Calculated properties

1. NaLaOSe (R3m): DFT (PBE) cell volume per atom 23 Å³/atom
2. TlYS2 (R-3m), neutral antisite Y on the Tl sublattice, 28 atoms per supercell: r2SCAN meta-GGA mean outward NN displacement Δr around the defect -0.203 Å, largest displacement magnitude among host-lattice atoms 0.212 Å
3. Cd6S3Se2Te (Cm), neutral S vacancy (site 1 of 3), relative to the pure elements, supercell of 36 atoms: PBE+D3(BJ) (remark: doubtful: it includes the strain energy of another functional's geometry) defect formation energy 2.3 eV
4. ScInSi2O7 (C2): WC directionally averaged hole effective mass (harmonic mean) 2.304 m0
5. CuPt-ordered Ga2PAs, neutral P vacancy, 28 atoms per supercell: DFT (PBEsol) mean outward NN displacement Δr around the defect -0.223 Å, largest displacement magnitude among host-lattice atoms 0.739 Å
6. Ca6AuMg (C2/m), (100) surface plane, 11.8 Å thin film: DFT (PBEsol) (remark: doubtful: it includes the strain energy of another functional's geometry) surface energy γ 0.4 J/m²
7. fluorite-type CoSi2 (Fm-3m), (110) surface, 7.5 Å film: r2SCAN meta-GGA electron work function 5.0 eV; vs lab value: CoSi2 (Fm-3m): work function = 4.55 eV (polycrystal)
8. Ba2YNbO6 (Fm-3m), (110) surface plane, 12.0 Å thin film: LAK ionisation energy 5.5 eV
9. ScGaN2 (P3m1), (11-20) surface plane, 6.8 Å thin film: SCAN theoretical band-gap energy 2.2 eV
10. SnSSe (C2/m): PBEsol+D3 theoretical band-gap energy 0.9 eV; vs lab value: SnSSe (alloy, P-3m1): band gap = 1.59 eV (nanostructure, diffuse reflectance)
11. C14 Mg2Y: DFT (PBEsol) cell volume per atom 25 Å³/atom; vs lab value: volume = 25.47 Å³/atom (diffraction)
12. Fe2CoNi (P4/mmm), (110) surface plane, 4.1 Å thin film: DFT (PBE) surface energy γ 1.9 J/m²
13. TiSi (Cmmm), (100) surface, 7.2 Å film: r2SCAN+rVV10 electronic density of states near the Fermi level (within about 0.2 eV) 0.593 states/eV per atom
14. InAl3O6 (R3), substitutional Zr impurity at the Al site (site 1 of 3), substitution level 1/12: DFT (PBE) (remark: doubtful) cell spin magnetic moment 0.399 Bohr magnetons, highest spin moment of any atom 0.013 Bohr magnetons
15. BaSrMnSnO6 (P3m1): r2SCAN meta-GGA magnetic moment 0.3 Bohr magnetons per atom
16. Hf6Al2CN (C2/m), neutral antisite Al on the Hf sublattice (next to 1 C and 1 N), 30 atoms per supercell: r2SCAN meta-GGA largest displacement magnitude among host-lattice atoms 0.149 Å
17. GaScO3 (R32): DFT (PBEsol) ρ_calc 5.058 g cm⁻³, ⟨dNN⟩ 1.994 Å, lattice constant a 5.154 Å, c-axis length 13.93 Å, average distance from Sc to its 6 nearest neighbors 2.111 Å
18. AgMg2GaSe4 (Pmn2_1): PET-MAD-S 1.6 (machine-learned potential) cell volume per atom 26 Å³/atom
19. CdHgSSe (R3m): r2SCAN meta-GGA (remark: doubtful: it includes the strain energy of another functional's geometry) E_form -0.5 eV per atom
20. RuPdSi4 (R-3m): rSCAN (remark: doubtful) electronic density of states near the Fermi level (within about 0.4 eV) 0.336 states/eV per atom
21. Heusler LiAg2Sn, (110) surface plane, 9.3 Å thin film: optB86b-vdW electron work function 4.3 eV
22. Ti2AlC MAX phase (P63/mmc), Zn substituting for Al, 25% Zn: SCAN electronic density of states near the Fermi level (within about 0.4 eV) 0.437 states/eV per atom
23. BN (P-6m2), neutral N interstitial, 36-atom cell, N-rich: DFT (PBE) (remark: doubtful: it includes the strain energy of another functional's geometry) defect formation energy 5.3 eV
24. Li2TaNbO6 (R3): DFT (PBE) E_form -2.6 eV per atom